First-principles data

compound  space group  experiment  theory  cell volume per atom [Å3/atom]
C2N4TeS  P2_1/m, #11  -  r2SCAN+D4  15.7
Tl3TaS4  P-43n  Tl3TaS4 (I-43m): volume = 28.20 Å³/atom (diffraction)  r2SCAN+rVV10  32.1
Ra5SbSe4  C2/m, #12  -  r2SCAN meta-GGA  41.0
BaZnBiSb  I4/mmm, #139  -  r2SCAN meta-GGA  31.5
CaNd2Te4  R-3m, #166  -  GGA-PBE  37.8
Na2CdGeO4  Pmn2_1, #31  -  r2SCAN meta-GGA  14.4
TaCI  C2/m, #12  -  r2SCAN+rVV10  19.5
CeRhBi  Pnma, #62  -  GGA-PBE  25.1
MgNiMnO4  P4_122, #91  -  r2SCAN+U  10.2
CsFeSnS3  Fmmm, #69  -  r2SCAN+rVV10  27.1
Y2Pd3ZnSi2  P2_1, #4  -  r2SCAN meta-GGA  17.6
MgAlCrO4  P-4m2, #115  -  r2SCAN+U  9.9
Mg2Pd3Zn2Pb  P6_3/mmc, #194  -  r2SCAN meta-GGA  16.9
RbH  Cmcm, #63  RbH (Fm-3m): volume = 27.50 Å³/atom (diffraction)  r2SCAN+rVV10  23.9
Sr3I2Cl4  R-3m, #166  -  r2SCAN+rVV10  33.9
NaSrAs  P6_3/mmc, #194  NaSrAs (P-62m): volume = 27.04 Å³/atom (diffraction)  r2SCAN meta-GGA  26.8
Ca2FeNbO6  R3, #146  -  r2SCAN+U  12.6
TcRhGeAs  P2_1/m, #11  -  GGA-PBEsol  15.0
LiNbI2Br4  P1, #1  -  HSEsol  32.1
Sc3VH8  Pm-3m, #221  -  r2SCAN meta-GGA  8.1
MnPtReO7  C2/m, #12  -  r2SCAN meta-GGA  12.4
NbVSi4  P6_422, #181  -  r2SCAN meta-GGA  13.6
NbTe2  P6_3/mmc, #194  NbTe2 (C2/m): volume = 26.20 Å³/atom (diffraction)  r2SCAN+rVV10  27.2
W6Co6C  Fd-3m  -  r2SCAN meta-GGA  12.4